TiOBr2 [P4/mmm] | HSE06 hybrid DFT | computed energy gap 1.49 eV
hexagonal GaB3N2P2 [P-6m2] | DFT-LDA (remark: doubtful: the gap is so narrow that the bands may be crossed or inverted) | computed energy gap 0.03 eV
monoclinic HfSnSi2O8 [Pm], (001) plane strained biaxially by +1% | AM05 | computed energy gap 2.11 eV
NiAs-type PtSb, (11-20) plane strained biaxially by +2% | LDA (VWN) | computed energy gap 0.00 eV; vs lab value: unstrained PtSb (B8_1, P63/mmc): band gap 0 eV (a metal, no gap)
tetragonal ordered Sr0.5Ba0.5HfO3 [P4/mmm] | HSE06 hybrid DFT | computed energy gap 5.23 eV
tetragonal ordered Hf0.5Zr0.5O2 [I4_1/a], uniaxial strain ε = +0.5% along [001] | DFT (PBE) | computed energy gap 4.37 eV
GeSc2Se4, sheet | r2SCAN meta-GGA | computed energy gap 0.27 eV
trigonal ordered WS1.5Se0.5 [P3m1] | HSE06@PBE | computed energy gap 1.26 eV
alpha-CoSO4 | HSE06 hybrid DFT | computed energy gap 4.73 eV
orthorhombic TiTaCo3Al3 [Pmm2], at p = 6 GPa | DFT (PBEsol) | computed energy gap 0.00 eV
cubic GaAs, (001) plane strained biaxially by -3% | AM05 | computed energy gap 0.18 eV; vs lab value: unstrained GaAs (F-43m): band gap 1.4 eV (300 K)
cubic NbP [F-43m] | HSEsol | computed energy gap 0.00 eV; vs lab value: NbP (non-centrosymmetric tetragonal, I41md): band gap 0 eV (metallic, no gap)
beta-Si3N4 | DFT-LDA | computed energy gap 4.08 eV; vs lab value: Si3N4 (amorphous): band gap 5.0 eV (298 K)
tetragonal LaMnAu2 [P4/mmm] | r2SCAN meta-GGA | computed energy gap 0.00 eV
cubic LiNi [Pm-3m] | LAK | computed energy gap 0.00 eV
In2Al4As4BiP [P3m1], at 4.5 GPa | r²SCAN+SOC | computed energy gap 0.00 eV
CrTi2HfN4 [Pmmm], +2% biaxial strain in the (001) plane, other dimensions held | DFT (PBE) | computed energy gap 0.00 eV
Ba3ZrSn2O9 [P4/mmm] | HSE06@PBE | computed energy gap 3.23 eV
orthorhombic ordered Hf0.25Zr0.25Ti0.5O2 [C222] | HSE06 hybrid DFT | computed energy gap 3.78 eV
trigonal ordered In0.5Al0.5N [P3m1], under biaxial strain of +2% in the (0001) plane, other dimensions fixed | PBE+D3(BJ) | computed energy gap 0.93 eV; vs lab value: In0.5Al0.5N (alloy, wurtzite, P63mc): optical gap 2.56 eV (film, sputtered on sapphire, degenerate n-type 10^20-10^21 cm-3, Burstein-Moss shifted)
cubic Cs2AgYCl6 [Fm-3m] | HSE03 | computed energy gap 5.18 eV
Ta3W3N4 [P4mm], +1% uniaxial strain along [110] | r2SCAN meta-GGA | computed energy gap 0.00 eV
tetragonal ordered GaAs0.5Sb0.5 [P-4m2], same cell size and shape as In2AsSb | vdW-DF-cx | computed energy gap 0.00 eV; vs lab value: unstrained GaAs0.5Sb0.5 (alloy, F-43m): band gap 0.81 eV
PdNiSi2 [P21/m] | DFT (PBEsol) | computed energy gap 0.00 eV